Computed values

| Formula | Symmetry | Case | Functional | Remark | Volume [Å^3/atom] | lab value |
|---|---|---|---|---|---|---|
| Eu2CdP2 | Cmc21 | - | PBE+U | - | 26.5 | - |
| rock-salt cadmium telluride | - | - | PBEsol | - | 27.1 | CdTe (F-43m): volume = 34.01 Å³/atom (diffraction) |
| bismuth iron nickel oxide (Bi₂FeNiO₆) | R3, #146 | +1.5% strain applied along the [0001] axis | PBEsol | - | 11.4 | - |
| SnSe₂O₆ | Pa3̄, #205 | - | r2SCAN | - | 15.5 | - |
| lithium nickel hydride (LiNiH₂) | P4/mmm, #123 | at a pressure of 10 GPa | LDA | - | 6.2 | - |
| titanium indium nitride (Ti₃InN₄) | Pm3̄m, #221 | - | PBE | - | 10.6 | - |
| CuPt-ordered GaAlAs2 | R3m | +1.5% uniaxial strain along [0001] | PBEsol | - | 23.2 | - |
| lanthanum yttrium nitride (LaY₃N₄) | Cmmm, #65 | ε_biax = -1% in the (001) plane | PET-OMAD-S (machine-learned potential) | - | 15.1 | - |
| orthorhombic nickel germanide | - | -1% strain applied along the [010] axis | PET-OMAD-S (machine-learned potential) | - | 13.1 | unstrained NiGe (Pnma): volume = 13.40 Å³/atom (diffraction) |
| magnesium zinc oxide (MgZnO₂) | R3̄m, #166 | +2.4% strain applied along the [0001] axis | PBE+D3 | - | 9.8 | - |
| quartz (silicon dioxide) | P3₂21, #154 | - | PBEsol | - | 12.1 | volume = 12.55 Å³/atom (diffraction) |
| Re₄SeTe₇ | P3m1, #156 | - | rev-vdW-DF2 | - | 25.3 | - |
| hafnium chromium carbide (HfCr₄C₅) | R3̄m, #166 | - | PET-OMat-S (machine-learned potential) | - | 9.2 | - |
| indium copper oxide (In₃Cu₅O₄) | Cm, #8 | at a pressure of 1.5 GPa | MACE-MPA-0 (machine-learned potential) | - | 16.0 | - |
| yttrium gallium arsenide (YGaAs₂) | P3m1, #156 | at a pressure of 4 GPa | PBE | - | 27.1 | - |
| TaNb₃As₂P₂ | Cm, #8 | - | PBEsol | - | 16.3 | - |
| hafnium tungsten oxide (HfWO₅) | Pmm2, #25 | at a pressure of 8 GPa | PBEsol | - | 13.4 | - |
| tin germanide (SnGe₉) | Imm2, #44 | +0.75% strain applied along the [100] axis | GFN1-xTB (tight binding) | - | 25.1 | - |
| lead aluminum zirconium oxide (PbAl₂ZrO₆) | R32, #155 | - | PBE | - | 10.8 | - |
| hafnium titanium oxide (HfTi₃O₈) | Immm, #71 | -0.75% strain applied along the [010] axis | GFN1-xTB (tight binding) | - | 9.7 | - |
| 2H-silicon | - | - | LDA | - | 20.0 | Si (Fd-3m): volume = 20.02 Å³/atom (298 K, diffraction) |
| Al₃Mn intermetallic | Pm3̄m, #221 | - | PBEsol | - | 13.9 | - |
| TlBiS₂ (thallium bismuth sulfide) | R3̄m, #166 | - | WC | - | 26.1 | volume = 26.59 Å³/atom (295 K, diffraction) |
| EuGd2Se4 | I-42d | - | PBE+U | - | 25.4 | - |
| Na2CO3 | C2/m | -1.5% biaxial strain in the (001) plane | r2SCAN | - | 11.1 | unstrained Na2CO3 (C2/m): volume = 11.39 Å³/atom (110 K, diffraction) |
| Zn3InAlO6 | R3m | -1% biaxial strain in the (0001) plane | PET-OMAD-S (machine-learned potential) | - | 11.3 | - |
| Sb₂Se₂Te | R3m, #160 | - | rev-vdW-DF2 | - | 29.8 | volume = 28.79 Å³/atom (diffraction) |
| CSiO₄ | F4̄3m, #216 | - | r2SCAN | - | 13.2 | - |
| FeSeS | Pmn2₁, #31 | - | PBEsol | - | 14.5 | - |
| ZnSnSSe | P3m1, #156 | - | PBE | doubtful: it relaxed to a cell whose proportions differ from the given one's by over 8% | 29.6 | - |
| Ga₃Sb₂PAs₄ | R3m, #160 | - | PBE | - | 27.7 | - |
| hafnium nickel silicide (HfNi₂Si₂) | I4/mmm, #139 | +2% strain applied along the [001] axis | MACE-MPA-0 (machine-learned potential) | - | 13.7 | - |